Relaxed structures from a DFT study of P on Bi's site in SrBi2Ta2O9 (Cmc21)

They can include metastable forms and reference structures, such as a clean host or a free molecule. Learned potentials proposed many of the starting structures, and made any amorphous part.

A periodic cell (Bi15O72PSr8Ta16, charge +2), relaxed in r2SCAN with forces of up to 0.31 eV/Å left:
112
Lattice="0 0 -11.1166 0 11.1055 -5.5583 12.5713 -2.7764 0" pbc="T T T"
O 10.537 8.434 -15.507
O 1.691 8.368 -15.449
O 6.22 8.526 -15.124
O 12.541 3.956 -14.121
O 8.631 4.571 -14.126
Sr 12.564 6.969 -14.051
O 3.928 7.338 -14.066
Ta 10.495 4.18 -14.02
Ta 2.07 6.979 -14.03
Bi 7.494 6.674 -13.547
Bi 4.925 9.457 -13.476
Bi 4.906 3.744 -13.112
O 10.453 2.7 -12.764
O 1.982 5.525 -12.751
O 10.434 8.257 -12.766
O 1.669 8.323 -12.665
O 1.846 2.775 -12.65
O 10.869 5.509 -12.641
O 6.354 5.247 -12.308
O 6.244 8.143 -12.325
O 5.303 2.043 -11.602
O 8.613 0.967 -11.418
O 0.017 10.002 -11.381
Sr -0.001 1.4 -11.25
O 12.518 1.601 -11.337
Ta 10.524 6.946 -11.257
O 3.941 9.259 -11.316
Ta 2.108 9.715 -11.262
Ta 10.438 1.387 -11.242
Ta 2.045 4.21 -11.221
Sr 12.563 4.153 -11.241
O 3.907 4.315 -11.195
O 8.642 6.484 -11.243
Bi 7.415 -1.192 -10.867
Bi 4.992 6.991 -10.685
Bi 7.757 4.479 -10.637
P 5.402 1.725 -10.118
O 2.027 0.032 -9.985
O 10.406 2.87 -9.981
O 10.518 8.407 -9.976
O 1.695 2.833 -9.887
O 10.919 5.607 -9.876
O 1.895 5.653 -9.931
O 1.684 8.392 -9.866
O 10.866 0.04 -9.846
O 6.095 0.362 -9.819
O 6.286 8.379 -9.55
O 6.303 2.816 -9.463
O 6.316 5.614 -9.493
O 4.101 1.714 -9.265
O 8.645 4.634 -8.556
O 3.943 7.219 -8.589
Ta 10.365 -1.341 -8.473
O 8.566 -0.978 -8.503
Ta 2.081 1.381 -8.549
O 12.522 3.935 -8.472
Sr 0.024 4.17 -8.454
Ta 2.077 6.966 -8.463
O 0.161 1.184 -8.45
Ta 10.515 4.185 -8.444
Sr 12.57 6.966 -8.44
Bi 5.009 9.527 -8.017
Bi 7.593 6.812 -7.888
Bi 5.087 4.133 -7.833
Bi 7.654 1.237 -7.743
O 2.321 -0.047 -7.232
O 10.41 2.682 -7.214
O 2.116 5.496 -7.18
O 10.42 8.269 -7.209
O 10.885 -0.064 -7.097
O 1.985 2.734 -7.137
O 10.841 5.518 -7.064
O 1.674 8.287 -7.1
O 6.285 -0.151 -6.839
O 6.327 2.713 -6.699
O 6.283 5.519 -6.731
O 6.287 8.245 -6.743
O 8.649 0.987 -5.783
O 0.018 4.372 -5.831
O 8.615 6.614 -5.755
O 12.547 7.188 -5.798
O 3.935 9.315 -5.831
Sr 0.055 1.419 -5.711
Ta 10.542 1.378 -5.686
O 4.032 3.931 -5.712
Ta 2.169 4.173 -5.68
Sr 0.004 6.944 -5.67
Ta 10.478 6.945 -5.673
Ta 2.107 9.704 -5.715
Bi 7.479 -1.378 -5.305
Bi 5 7.139 -5.173
Bi 5.052 1.592 -5.083
Bi 7.498 4.318 -5.031
O 2.082 0.087 -4.436
O 10.478 2.847 -4.429
O 2.084 5.628 -4.397
O 10.924 0.057 -4.315
O 1.722 2.827 -4.33
O 10.858 5.614 -4.304
O 6.309 0.031 -4.103
O 6.227 5.697 -3.962
O 6.323 2.814 -3.808
O 8.66 -0.952 -3.098
O 3.965 1.675 -3.059
Ta 10.536 -1.372 -2.915
O 0.012 1.191 -2.937
Ta 2.112 1.393 -2.913
Sr 0.024 4.19 -2.877
Bi 7.698 0.968 -2.589
O 2.087 -0.082 -1.663
O 10.849 -0.047 -1.535
O 6.401 -0.257 -1.446

A periodic cell (Bi15O72PSr8Ta16, charge +1, atomic moments summing to 0.7 μB), relaxed in r2SCAN with forces of up to 0.52 eV/Å left:
112
Lattice="0 0 -11.1166 0 11.1055 -5.5583 12.5713 -2.7764 0" pbc="T T T"
O 1.702 8.37 -15.451
O 10.507 8.441 -15.511
O 6.225 8.52 -15.124
O 12.54 3.968 -14.14
O 8.616 4.559 -14.113
Sr 12.566 6.957 -14.053
O 3.933 7.379 -14.07
Ta 10.486 4.187 -14.027
Ta 2.086 6.984 -14.029
Bi 7.511 6.725 -13.582
Bi 4.937 9.513 -13.496
Bi 5.159 3.407 -12.943
O 10.478 2.705 -12.766
O 10.446 8.265 -12.76
O 1.858 2.787 -12.655
O 1.967 5.561 -12.716
O 1.668 8.331 -12.664
O 10.867 5.512 -12.64
O 6.342 5.46 -12.268
O 6.264 8.218 -12.343
O 8.628 0.974 -11.421
O 0.008 9.996 -11.36
Sr 0.032 1.418 -11.257
O 4.612 1.637 -11.335
O 12.543 1.577 -11.309
Ta 10.543 6.952 -11.253
O 3.943 9.313 -11.338
Ta 2.11 9.71 -11.251
Ta 10.461 1.39 -11.245
Ta 2.125 4.212 -11.235
O 3.974 4.325 -11.192
O 8.665 6.495 -11.203
Sr 0.009 6.91 -11.244
Bi 7.406 -1.182 -10.871
Bi 5.042 6.953 -10.778
Bi 7.743 4.508 -10.713
O 2.048 0.028 -9.952
P 5.193 1.557 -9.972
O 10.434 2.875 -9.989
O 10.521 8.42 -9.975
O 1.779 2.825 -9.878
O 1.929 5.636 -9.919
O 10.94 5.613 -9.872
O 1.688 8.378 -9.868
O 10.861 0.047 -9.846
O 6.04 0.268 -9.689
O 6.135 2.744 -9.626
O 6.305 8.368 -9.572
O 6.312 5.592 -9.509
O 4.098 1.574 -8.844
O 8.649 4.626 -8.598
O 3.958 7.217 -8.576
Ta 10.387 -1.337 -8.472
O 8.581 -0.962 -8.492
O 0.102 1.18 -8.499
Ta 2.04 1.382 -8.51
O 12.532 3.938 -8.472
Sr 0.041 4.188 -8.476
Ta 10.523 4.198 -8.459
Ta 2.107 6.972 -8.464
Sr 0.018 9.758 -8.436
Bi 5.034 9.544 -8.047
Bi 5.081 4.141 -7.913
Bi 7.59 6.819 -7.916
Bi 7.673 1.241 -7.804
O 2.212 -0.036 -7.185
O 10.419 2.693 -7.222
O 2.108 5.509 -7.165
O 10.463 8.283 -7.214
O 10.911 -0.053 -7.096
O 1.868 2.744 -7.116
O 10.844 5.526 -7.071
O 1.69 8.305 -7.103
O 6.305 -0.107 -6.827
O 6.349 2.745 -6.811
O 6.273 5.529 -6.762
O 6.312 8.277 -6.749
O 8.657 1.001 -5.834
O 4.016 3.895 -5.797
O 0.013 4.405 -5.801
O 8.623 6.664 -5.812
O 12.552 7.194 -5.777
O 3.948 9.325 -5.832
Sr 0.053 1.415 -5.687
Ta 10.548 1.395 -5.697
Ta 2.165 4.179 -5.682
Sr 0.012 6.965 -5.677
Ta 10.486 6.965 -5.682
Ta 2.129 9.719 -5.71
Bi 7.487 -1.358 -5.31
Bi 5.075 1.587 -5.192
Bi 5.014 7.133 -5.186
Bi 7.527 4.326 -5.096
O 2.073 0.066 -4.404
O 10.455 2.858 -4.432
O 2.103 5.622 -4.381
O 10.912 0.071 -4.316
O 1.74 2.824 -4.329
O 10.834 5.623 -4.307
O 6.305 0.031 -4.094
O 6.363 2.806 -4.008
O 6.299 5.739 -4.019
O 8.664 -0.948 -3.061
O 4.002 1.638 -3.099
Ta 10.54 -1.354 -2.917
O 0.029 1.214 -2.949
Ta 2.14 1.407 -2.913
Sr 0.044 4.197 -2.871
Bi 7.694 1.019 -2.59
O 2.076 -0.056 -1.64
O 10.872 -0.037 -1.535
O 6.383 -0.193 -1.424

A periodic cell (Bi15O72PSr8Ta16, charge +2), relaxed in r2SCAN with forces of up to 0.20 eV/Å left:
112
Lattice="0 0 -11.1166 0 11.1055 -5.5583 12.5713 -2.7764 0" pbc="T T T"
O 10.37 8.455 -15.559
O 1.676 8.378 -15.402
O 6.293 8.374 -15.098
O 12.531 3.935 -14.113
O 8.591 4.567 -14.115
O 3.917 7.33 -14.066
Ta 10.452 4.201 -14.004
Ta 2.048 6.96 -14.003
Sr 12.566 6.99 -13.991
Bi 7.524 6.723 -13.542
Bi 4.882 9.461 -13.452
Bi 5.129 3.813 -13.381
O 10.443 2.695 -12.763
O 10.472 8.226 -12.76
O 1.974 5.511 -12.694
O 1.739 2.774 -12.603
O 10.83 5.488 -12.589
O 1.666 8.3 -12.628
O 6.632 2.562 -12.323
O 6.304 5.422 -12.288
O 6.199 8.153 -12.32
O 4.011 3.998 -11.372
O 3.907 9.381 -11.406
O 8.591 6.644 -11.291
O 12.544 7.163 -11.282
Sr 12.561 -1.344 -11.194
O 8.48 1.34 -11.158
Ta 10.515 1.438 -11.209
O 12.465 1.588 -11.249
Ta 2.197 4.171 -11.217
Sr 0 6.945 -11.195
Ta 10.469 6.944 -11.216
Ta 2.038 9.73 -11.223
P 6.885 1.39 -11.081
Bi 5.032 6.948 -10.755
Bi 7.666 -1.552 -10.684
Bi 7.696 4.427 -10.739
O 6.553 0.229 -9.955
O 6.585 2.53 -9.971
O 10.456 2.933 -9.973
O 10.5 8.444 -9.98
O 2.106 0.061 -9.896
O 2.097 5.644 -9.929
O 10.712 0.104 -9.817
O 1.775 2.845 -9.829
O 10.832 5.633 -9.812
O 1.683 8.387 -9.84
O 6.28 5.557 -9.551
O 6.24 8.329 -9.557
O 12.488 -1.572 -8.581
O 8.555 -1.124 -8.548
O 12.553 3.936 -8.501
O 8.597 4.567 -8.495
Ta 10.472 -1.378 -8.433
Ta 2.154 1.431 -8.437
Sr 12.551 1.388 -8.434
Ta 10.462 4.195 -8.421
Ta 2.039 6.985 -8.421
Sr 12.55 7 -8.412
O 3.917 7.445 -8.444
O 3.94 1.77 -8.179
Bi 7.623 1.114 -7.896
Bi 4.938 3.854 -7.899
Bi 7.514 6.697 -7.944
Bi 4.935 9.386 -7.94
O 10.426 2.678 -7.201
O 2.095 5.502 -7.165
O 10.391 8.231 -7.217
O 1.985 -0.041 -7.147
O 1.596 2.752 -7.065
O 1.623 8.312 -7.057
O 10.806 -0.057 -7.038
O 10.857 5.503 -7.031
O 6.246 -0.153 -6.839
O 6.341 2.649 -6.817
O 6.187 5.466 -6.729
O 6.303 8.267 -6.72
O 3.925 3.768 -5.9
O 3.9 9.26 -5.828
O 8.588 0.994 -5.729
Ta 10.453 1.391 -5.654
O 12.55 1.657 -5.724
Ta 2.045 4.149 -5.679
O 8.579 6.585 -5.74
Ta 10.459 6.95 -5.662
O 12.53 7.233 -5.715
Sr 12.555 -1.391 -5.639
Sr 12.551 4.181 -5.629
Ta 2.084 9.738 -5.65
Bi 5.025 1.484 -5.262
Bi 7.489 -1.426 -5.248
Bi 7.535 4.367 -5.183
Bi 4.988 7.04 -5.167
O 2.047 0.073 -4.355
O 10.391 2.886 -4.419
O 2.125 5.605 -4.373
O 10.857 0.097 -4.252
O 1.7 2.825 -4.285
O 10.839 5.641 -4.264
O 6.276 0.011 -4.086
O 6.361 2.737 -4.035
O 6.215 5.592 -3.953
O 8.583 -1.049 -3.134
O 3.956 1.741 -3.023
O 12.523 -1.545 -2.88
Ta 10.452 -1.374 -2.889
Bi 7.695 1.153 -2.896
Ta 2.121 1.42 -2.867
Sr 12.563 1.395 -2.851
O 2.079 -0.051 -1.595
O 10.655 -0.042 -1.456
O 6.59 0.238 -1.149

A periodic cell (Bi15O72PSr8Ta16), relaxed in r2SCAN with forces of up to 0.43 eV/Å left:
112
Lattice="0 0 -11.1166 0 11.1055 -5.5583 12.5713 -2.7764 0" pbc="T T T"
O 10.46 8.406 -15.518
O 1.719 8.375 -15.408
O 6.298 8.348 -15.167
O 3.978 7.256 -14.169
O 8.64 4.547 -14.13
O 0.029 6.695 -14.06
Ta 10.477 4.181 -14.025
Ta 2.133 6.957 -14.027
Sr 0.04 9.73 -13.99
Bi 5.117 9.624 -13.688
Bi 7.548 6.796 -13.613
O 2.202 5.444 -12.758
O 10.499 2.688 -12.742
O 10.474 8.25 -12.744
O 1.752 2.72 -12.627
O 10.868 5.495 -12.628
O 1.759 8.262 -12.613
O 6.288 5.456 -12.453
O 6.038 2.694 -12.367
O 6.34 8.283 -12.388
O 8.627 6.549 -11.358
O 8.619 1.009 -11.302
O 4.034 3.73 -11.298
O 0.092 4.392 -11.288
O 12.548 7.155 -11.306
Sr 0.047 1.381 -11.201
Ta 10.445 1.368 -11.244
Ta 2.074 4.169 -11.241
Sr 0.001 6.947 -11.224
Ta 10.502 6.938 -11.242
O 3.976 9.379 -11.219
Ta 2.139 9.704 -11.232
P 5.056 2.404 -11.052
Bi 7.511 -1.202 -10.779
Bi 7.608 4.512 -10.807
Bi 5.027 7.22 -10.779
O 10.513 2.845 -9.977
O 2.172 5.627 -9.983
O 10.439 8.414 -9.957
O 2.147 0.051 -9.916
O 10.904 0.053 -9.863
O 6.035 2.982 -9.907
O 10.872 5.604 -9.852
O 1.683 8.368 -9.857
O 1.802 2.817 -9.83
O 6.322 5.744 -9.62
O 6.316 8.478 -9.563
O 6.3 -0.066 -9.453
O 8.624 4.528 -8.623
O 3.961 7.339 -8.595
Ta 10.531 -1.37 -8.452
O 0.012 1.148 -8.532
Ta 10.483 4.178 -8.467
O 0.016 6.695 -8.538
Ta 2.111 6.973 -8.458
O 8.683 -0.955 -8.448
Ta 2.175 1.409 -8.434
Sr 0.018 4.176 -8.448
Sr 0.025 9.733 -8.434
O 3.955 1.81 -8.157
Bi 7.585 1.101 -8.051
Bi 7.529 6.786 -7.997
Bi 5.016 9.564 -7.979
Bi 4.945 3.93 -7.919
O 2.077 -0.094 -7.165
O 10.461 2.704 -7.2
O 2.144 5.464 -7.215
O 10.434 8.261 -7.188
O 10.941 -0.042 -7.066
O 1.634 2.732 -7.058
O 10.87 5.501 -7.079
O 1.718 8.275 -7.069
O 6.293 -0.086 -6.769
O 6.347 2.705 -6.847
O 6.289 5.452 -6.806
O 6.269 8.201 -6.81
O 8.649 0.988 -5.85
O 3.945 3.796 -5.802
O 0.009 4.46 -5.76
O 3.959 9.262 -5.787
O 0.019 9.964 -5.758
Sr 0.022 1.353 -5.66
Ta 10.494 1.376 -5.694
Ta 2.065 4.149 -5.693
O 8.64 6.539 -5.749
Ta 10.481 6.938 -5.677
Sr 0.017 6.961 -5.654
Ta 2.138 9.733 -5.665
Bi 5.047 1.542 -5.288
Bi 7.579 4.334 -5.293
Bi 5 7.097 -5.271
Bi 7.563 -1.205 -5.246
O 2.05 0.059 -4.389
O 10.464 2.844 -4.406
O 2.106 5.618 -4.413
O 10.913 0.057 -4.306
O 1.68 2.828 -4.298
O 10.904 5.6 -4.292
O 6.297 2.909 -4.061
O 6.283 5.612 -4.057
O 6.307 0.132 -4.047
O 3.948 1.774 -3.14
O 8.671 -0.87 -3.006
O 12.564 -1.618 -2.944
Ta 10.511 -1.362 -2.898
Ta 2.139 1.406 -2.906
Sr 0.016 4.183 -2.887
Bi 5.054 4.131 -2.684
Bi 7.525 1.123 -2.447
O 2.143 -0.079 -1.628
O 10.91 -0.037 -1.497
O 6.363 -0.216 -1.299

A periodic cell (Bi15O72PSr8Ta16), relaxed in r2SCAN with forces of up to 0.53 eV/Å left:
112
Lattice="0 0 -11.1166 0 11.1055 -5.5583 12.5713 -2.7764 0" pbc="T T T"
O 1.707 8.35 -15.454
O 10.507 8.423 -15.495
O 6.24 8.553 -15.146
O 12.551 3.945 -14.123
O 8.614 4.511 -14.122
O 3.943 7.369 -14.096
Sr 0.002 9.714 -14.06
Ta 10.483 4.174 -14.033
Ta 2.102 6.965 -14.031
Bi 7.511 6.727 -13.571
Bi 4.968 9.513 -13.484
Bi 5.153 3.353 -13.043
O 10.467 2.715 -12.745
O 1.913 2.788 -12.65
O 2.004 5.549 -12.705
O 10.865 5.507 -12.652
O 1.691 8.316 -12.671
O 10.435 8.264 -12.744
O 6.268 8.186 -12.366
O 6.366 5.415 -12.284
O 0.027 9.975 -11.409
O 8.598 1.062 -11.33
Sr 0.021 1.423 -11.278
O 12.53 1.543 -11.347
O 4.546 1.629 -11.321
Sr 0.012 6.884 -11.263
Ta 10.557 6.937 -11.253
O 3.948 9.309 -11.332
Ta 2.11 9.702 -11.256
Ta 10.461 1.382 -11.24
Ta 2.176 4.204 -11.223
O 8.681 6.49 -11.184
O 3.989 4.357 -11.069
Bi 7.432 -1.167 -10.897
Bi 5.036 6.958 -10.791
Bi 7.739 4.498 -10.722
P 5.168 1.567 -9.978
O 10.486 2.86 -9.968
O 10.632 8.378 -9.963
O 2.058 0.015 -9.938
O 1.765 2.812 -9.878
O 1.865 5.623 -9.914
O 10.967 5.592 -9.878
O 1.678 8.366 -9.875
O 10.858 0.03 -9.848
O 6.031 0.287 -9.689
O 6.114 2.763 -9.662
O 6.282 8.385 -9.568
O 6.327 5.611 -9.522
O 4.095 1.596 -8.823
O 8.661 4.62 -8.603
O 3.951 7.167 -8.609
Ta 10.385 -1.347 -8.464
O 8.583 -0.961 -8.488
O 0.098 1.158 -8.493
Ta 2.033 1.377 -8.51
Sr 0.035 4.188 -8.484
Ta 10.528 4.195 -8.457
Ta 2.099 6.966 -8.471
O 12.535 3.941 -8.436
Sr 0.02 9.774 -8.433
Bi 5.066 9.626 -8.059
Bi 5.076 4.16 -7.949
Bi 7.595 6.871 -7.949
Bi 7.656 1.236 -7.834
O 2.231 -0.032 -7.175
O 10.422 2.693 -7.208
O 2.088 5.508 -7.162
O 10.534 8.272 -7.193
O 10.917 -0.059 -7.095
O 1.851 2.74 -7.118
O 10.85 5.524 -7.068
O 1.708 8.305 -7.106
O 6.284 -0.071 -6.823
O 6.357 2.769 -6.847
O 6.28 5.55 -6.79
O 6.322 8.297 -6.763
O 8.651 1.005 -5.864
O 4.011 3.908 -5.833
O 0.006 4.381 -5.787
O 8.632 6.682 -5.83
O 12.568 7.181 -5.754
O 3.958 9.328 -5.814
Sr 0.049 1.404 -5.668
Ta 10.536 1.385 -5.696
Ta 2.165 4.17 -5.69
Sr 0.019 6.95 -5.68
Ta 10.495 6.961 -5.684
Ta 2.137 9.709 -5.704
Bi 7.515 -1.264 -5.174
Bi 5.061 1.567 -5.246
Bi 7.522 4.367 -5.163
Bi 5.02 7.168 -5.194
O 2.052 0.043 -4.394
O 10.478 2.84 -4.425
O 2.101 5.606 -4.38
O 10.866 0.039 -4.316
O 1.763 2.814 -4.334
O 10.836 5.605 -4.311
O 6.295 2.887 -4.084
O 6.272 0.104 -4.044
O 6.327 5.776 -4.047
O 8.627 -1.25 -3.105
O 4.009 1.597 -3.132
Ta 10.467 -1.368 -2.919
O 0.062 1.25 -2.92
Ta 2.129 1.399 -2.905
Sr 0.039 4.162 -2.861
Bi 7.529 1.405 -2.384
O 2.085 -0.063 -1.628
O 10.791 -0.049 -1.533
O 6.395 -0.181 -1.4

A periodic cell (Bi35O162PSr18Ta36), relaxed in r2SCAN with forces of up to 0.10 eV/Å left:
252
Lattice="12.5713 8.3291 0 12.5713 -8.3291 0 0 0 -16.6749" pbc="T T T"
O 16.577 -4.025 -16.632
Bi 17.638 -1.345 -16.357
Bi 7.473 -1.179 -16.392
Bi 20.065 1.549 -16.362
Bi 17.602 4.382 -16.317
Bi 7.713 4.508 -16.269
O 10.41 -2.698 -15.496
O 14.479 -2.691 -15.465
O 2.043 0.011 -15.501
O 23.091 0.086 -15.491
P 5.189 1.529 -15.487
O 14.707 2.837 -15.501
O 10.471 2.864 -15.519
O 10.867 -5.522 -15.364
O 14.358 -5.507 -15.392
O 10.835 0.047 -15.393
O 14.271 0.048 -15.388
O 10.951 5.597 -15.385
O 14.248 5.572 -15.417
O 6.057 0.239 -15.186
O 6.276 -2.624 -15.104
O 18.873 0.048 -15.115
O 6.131 2.719 -15.129
O 18.835 2.845 -15.097
O 18.884 -2.726 -15.045
O 4.107 1.54 -14.333
O 16.52 -1.102 -14.12
O 8.66 4.584 -14.137
O 16.525 4.577 -14.083
O 12.687 -7.164 -14.035
Ta 14.621 -6.965 -14.047
Sr 12.602 -4.128 -14.004
O 12.518 -1.589 -14.014
Ta 10.44 -1.368 -13.994
Ta 14.67 -1.365 -14.006
O 8.591 -0.938 -14.01
Sr 12.565 1.373 -13.997
Ta 22.99 1.415 -14.002
O 21.169 1.716 -14.016
O 12.584 3.892 -14.049
Ta 10.516 4.176 -14.007
Ta 14.676 4.169 -14.013
Sr 12.598 6.947 -13.991
Bi 17.646 1.21 -13.574
Bi 7.527 -4.338 -13.509
Bi 4.978 -1.608 -13.461
Bi 20.15 -1.482 -13.515
Bi 17.654 -4.204 -13.429
Bi 7.685 1.192 -13.341
O 10.441 -2.864 -12.734
O 14.674 -2.84 -12.722
O 2.235 -0.075 -12.742
O 23.102 -0.079 -12.746
O 10.428 2.695 -12.745
O 14.697 2.706 -12.719
O 10.906 -5.62 -12.621
O 14.463 -5.621 -12.64
O 10.848 -0.043 -12.598
O 14.279 -0.034 -12.611
O 10.902 5.497 -12.607
O 14.278 5.508 -12.628
O 6.305 -2.885 -12.308
O 18.881 -2.809 -12.316
O 6.277 -0.083 -12.316
O 18.885 -0.074 -12.326
O 6.341 2.734 -12.314
O 18.836 2.677 -12.335
O 8.638 -4.559 -11.351
O 16.583 -4.423 -11.307
O 12.605 -3.965 -11.342
O 3.968 -1.814 -11.327
O 21.222 -1.719 -11.338
O 8.623 1.04 -11.341
O 16.542 1.022 -11.288
O 12.546 1.645 -11.305
O 12.624 7.206 -11.319
Sr 12.606 -6.927 -11.202
Ta 10.486 -4.185 -11.24
Ta 14.708 -4.163 -11.226
Ta 2.113 -1.399 -11.226
Sr 12.575 -1.411 -11.22
Ta 10.529 1.386 -11.211
Ta 14.711 1.371 -11.226
Sr 12.602 4.161 -11.202
Ta 10.5 6.936 -11.232
Bi 7.532 -1.264 -10.719
Bi 17.608 -1.202 -10.712
Bi 5.069 1.566 -10.724
Bi 20.115 1.559 -10.734
Bi 7.58 4.35 -10.697
Bi 17.588 4.307 -10.713
O 10.502 -2.709 -9.968
O 2.154 0.074 -9.958
O 23.079 0.086 -9.964
O 14.67 2.849 -9.951
O 10.453 2.875 -9.962
O 14.672 -2.699 -9.948
O 10.894 -5.496 -9.839
O 14.318 -5.497 -9.849
O 10.861 0.061 -9.825
O 14.258 0.057 -9.843
O 10.904 5.623 -9.84
O 14.287 5.606 -9.836
O 6.272 0.082 -9.558
O 6.348 2.863 -9.55
O 6.297 -2.695 -9.541
O 18.855 -2.676 -9.547
O 18.881 0.099 -9.535
O 18.859 2.869 -9.541
O 8.627 -1.056 -8.566
O 16.519 -1.005 -8.564
O 3.982 1.767 -8.556
O 21.215 1.755 -8.555
O 16.53 4.512 -8.558
O 8.638 4.567 -8.564
O 12.61 -7.175 -8.541
Ta 10.492 -6.925 -8.454
O 12.577 -1.627 -8.524
O 12.572 3.928 -8.523
Sr 12.599 -4.159 -8.425
Ta 10.481 -1.392 -8.442
Ta 14.666 -1.374 -8.443
Ta 2.127 1.401 -8.445
Sr 12.581 1.396 -8.412
Ta 10.49 4.185 -8.443
Ta 14.678 4.171 -8.443
Sr 12.59 6.96 -8.42
Bi 17.608 -4.327 -7.97
Bi 7.56 1.216 -7.963
Bi 7.548 -4.334 -7.939
Bi 5.041 -1.555 -7.935
Bi 20.117 -1.543 -7.933
Bi 17.597 1.217 -7.942
O 10.483 -2.869 -7.177
O 14.682 -2.841 -7.167
O 2.136 -0.076 -7.175
O 23.074 -0.068 -7.18
O 10.46 2.7 -7.188
O 14.669 2.7 -7.171
O 10.907 -5.613 -7.064
O 14.294 -5.611 -7.062
O 10.873 -0.066 -7.061
O 14.271 -0.047 -7.059
O 10.877 5.503 -7.054
O 14.29 5.499 -7.059
O 6.296 -2.887 -6.767
O 18.835 -2.865 -6.77
O 6.271 -0.077 -6.792
O 18.855 -0.098 -6.753
O 6.333 2.699 -6.808
O 18.852 2.672 -6.765
O 8.648 -4.558 -5.775
O 16.532 -4.536 -5.846
O 12.604 -3.947 -5.75
O 3.961 -1.746 -5.751
O 21.204 -1.701 -5.8
O 8.624 1.005 -5.81
O 16.519 1.03 -5.774
O 12.585 7.168 -5.758
Ta 10.499 -4.196 -5.666
Ta 14.692 -4.183 -5.657
Ta 10.475 1.372 -5.668
Ta 14.671 1.37 -5.66
O 12.559 1.627 -5.748
Ta 10.48 6.936 -5.671
Ta 14.675 6.926 -5.665
Sr 12.594 -6.955 -5.643
Sr 12.577 -1.413 -5.644
Sr 12.574 4.152 -5.641
Bi 17.604 -1.25 -5.162
Bi 5.035 1.539 -5.245
Bi 20.103 1.554 -5.178
Bi 7.502 4.299 -5.188
Bi 17.605 4.341 -5.159
Bi 7.579 -1.191 -5.142
O 10.528 -2.732 -4.403
O 14.705 -2.704 -4.384
O 2.055 0.065 -4.387
O 23.093 0.072 -4.377
O 14.663 2.847 -4.391
O 10.452 2.852 -4.405
O 10.899 -5.521 -4.276
O 14.307 -5.516 -4.271
O 10.854 0.046 -4.284
O 14.262 0.051 -4.282
O 10.856 5.605 -4.282
O 14.277 5.596 -4.281
O 6.267 2.87 -4.081
O 6.298 -2.664 -3.976
O 18.893 -2.628 -4.03
O 6.284 0.121 -4.003
O 18.866 0.092 -3.979
O 18.861 2.889 -3.995
O 8.635 -1.176 -3.082
O 3.992 1.596 -3.078
O 12.571 -1.626 -2.985
O 16.509 -0.967 -2.965
O 21.196 1.781 -2.996
O 12.553 3.924 -2.967
O 8.607 4.508 -2.973
O 16.523 4.511 -2.99
O 12.599 -7.149 -2.87
Ta 10.462 -6.926 -2.878
Ta 10.476 -1.394 -2.896
Ta 14.665 -1.383 -2.881
Ta 2.125 1.383 -2.872
Sr 12.556 1.392 -2.864
Ta 10.471 4.171 -2.894
Ta 14.683 4.173 -2.89
Sr 12.574 6.955 -2.881
Sr 12.599 -4.166 -2.841
Bi 20.078 -1.627 -2.471
Bi 5.091 -1.465 -2.451
Bi 7.557 -4.332 -2.389
Bi 17.575 1.179 -2.4
Bi 7.506 1.399 -2.374
Bi 5.145 3.376 -1.965
O 10.467 -2.862 -1.602
O 14.587 -2.809 -1.577
O 2.1 -0.105 -1.617
O 22.966 -0.085 -1.601
O 10.466 2.701 -1.612
O 14.659 2.707 -1.604
O 10.85 -5.619 -1.49
O 14.441 -5.57 -1.485
O 10.836 -0.061 -1.5
O 14.242 -0.042 -1.507
O 10.846 5.502 -1.5
O 14.252 5.496 -1.508
O 6.444 -0.205 -1.352
O 6.329 -2.852 -1.177
O 18.915 -2.893 -1.15
O 18.875 -0.108 -1.217
O 18.841 2.677 -1.212
O 8.622 -4.585 -0.217
O 12.52 -3.984 -0.162
O 3.956 -1.829 -0.187
O 16.508 0.977 -0.245
O 8.597 1.054 -0.18
O 4.587 1.586 -0.168
O 12.565 1.611 -0.163
O 12.545 7.186 -0.211
Sr 12.614 -6.912 -0.121
Ta 10.481 -4.175 -0.099
Ta 14.763 -4.132 -0.083
Sr 12.559 -1.414 -0.089
Ta 10.447 1.37 -0.111
Ta 14.67 1.362 -0.118
Sr 12.574 4.126 -0.113
Ta 10.54 6.937 -0.102
Ta 14.71 6.905 -0.127
O 21.239 -1.867 -0.018
